Simulation summary

Pm-3m HoHg(110) on Fm-3m NaCl(100) | r2SCAN+rVV10 (remark: this method failed a lab check: work of separation) | interfacial work of separation: 0.432 J/m²
hexagonal CdSe (11-20)/PtS (112) junction | r2SCAN+rVV10 | interfacial work of separation: 0.862 J/m² | closest atomic contact across the interface: 2.45 angstrom | dipole-induced potential shift at the interface: -0.222 eV
Pnma SnS(100) on Fd-3m Si(111) | r2SCAN+rVV10 with HSE06 band edges | hole barrier from SnS into Si: -0.287 eV | electron barrier from Si into SnS: -0.174 eV
amorphous Sc2O3 on GaN | r2SCAN with hybrid band edges (remark: a learned potential made the glass) | hole barrier from GaN into Sc<sub>2</sub>O<sub>3</sub>: 1.07 eV [measured: the interface of GaN with Sc2O3: valence band offset 0.8 eV (GaN's edge is the higher, pulsed laser deposited film, XPS)]
Fe(110) on SnO2(110) (rutile structure) | r2SCAN+rVV10 (remark: this method failed a lab check: a work of adhesion's change between two substrates) | interfacial work of separation: 2.40 J/m² | work of adhesion (lesser of the work of separation and twice the metal surface energy): 2.40 J/m² | Young–Dupré contact angle: 99.0 degrees
ZrTe (zirconium monotelluride) (I4<sub>1</sub>md, no. 109), (211) slab | r2SCAN | surface formation energy: 1.11 J/m²
C15 HfV<sub>2</sub> | PBEsol | mean atomic volume: 15.7 Å³/atom [measured: volume 16.54 Å³/atom (diffraction)]
Nb<sub>5</sub>Se<sub>4</sub> (100)/BeTe (110) junction | r2SCAN+rVV10 (remark: this method failed a lab check: work of separation) | interfacial work of separation: 0.191 J/m²
Co<sub>2</sub>MnSi (110)/SrSnO<sub>3</sub> (001) junction | r2SCAN+rVV10 | closest atomic contact across the interface: 1.75 angstrom | dipole-induced potential shift at the interface: 0.892 eV
1L-SnS<sub>2</sub>/1L-WSe<sub>2</sub> | HSE06 with r2SCAN's spin-orbit shift | calculated band gap of WSe<sub>2</sub>: 1.72 eV | calculated band gap of SnS<sub>2</sub>: 2.46 eV
LaOCl (001)/Ge (100) heterointerface | r2SCAN+rVV10 with HSE06 band edges | hole barrier from LaOCl into Ge: -2.46 eV | electron barrier from Ge into LaOCl: 2.47 eV
Pt<sub>3</sub>InSn (01-18) (R-3m, no. 166) | r2SCAN | electron work function: 4.60 eV